DFT (r2SCAN) gives K₃OBr [#221] a ρ of 2.53 g/cm^3, an energy relative to competing phases of 1 meV atom⁻¹ and an atomization energy per atom of 2.85 eV per atom.

DFT (r2SCAN) predicts that NiCN₂ [#58] has a ρ of 4.30 g/cm^3, an energy relative to competing phases of 132 meV atom⁻¹ and an atomization energy per atom of 5.34 eV per atom.

DFT (r2SCAN) gives Co₆Ga₂Se₆S₃ [#22] a maximum magnetic moment on an individual atom of 2.21 μB and a magnetization of 0.00 T.

DFT (PBE) gives Li₂NiSb [#216] a magnetic moment per atom of 0.00 μ_B/atom.

hybrid DFT (HSE06) gives BaZrN₂ [#129] a calculated electronic band gap of 2.04 eV. Measurements on it find a band gap of 1.97 eV (polycrystal, optical absorption edge).

r2SCAN+rVV10 predicts that Fr₂AgBi [#63] has a magnetic moment per atom of 0.00 μ_B/atom.

DFT (PBE) predicts that Hf5B2O13 [C2] has an atomic volume of 13.7 Å^3/atom.

DFT (r2SCAN) predicts that Ac₂VReO₆ [#225] has a maximum magnetic moment on an individual atom of 1.80 μB and a magnetization of 0.00 T.

DFT (r2SCAN) gives UZrTe₈ [#124] a ΔEf of -0.62 eV per atom.

hybrid DFT (HSE06) predicts that Au₃SbS₃ [#161] has a calculated direct band gap of 2.31 eV.

DFT (r2SCAN) gives Y₂V₂Co₁₅ [#166] a ρ of 7.98 g/cm^3, an energy relative to competing phases of 21 meV atom⁻¹ and an atomization energy per atom of 4.73 eV per atom.

r2SCAN+U predicts that RbCrO₂ [#122] has a ΔEf of -1.85 eV per atom.

DFT (r2SCAN) gives SrCaAu₂Ge₂ [#187] an incompressibility of 64 GPa.

DFT (r2SCAN) predicts that CsZnAsSe₄ [#82] has a calculated electronic band gap of 1.72 eV.

HSEsol gives rock-salt BaSe [#225] a calculated electronic band gap of 2.67 eV. As measured, it has a band gap of 3.42 eV (NaCl type, single crystal, 2 K, indirect, X conduction band to Γ valence band).

r2SCAN+rVV10 gives RbAgHg₂I₆ [#1] an atomic volume of 39.4 Å^3/atom.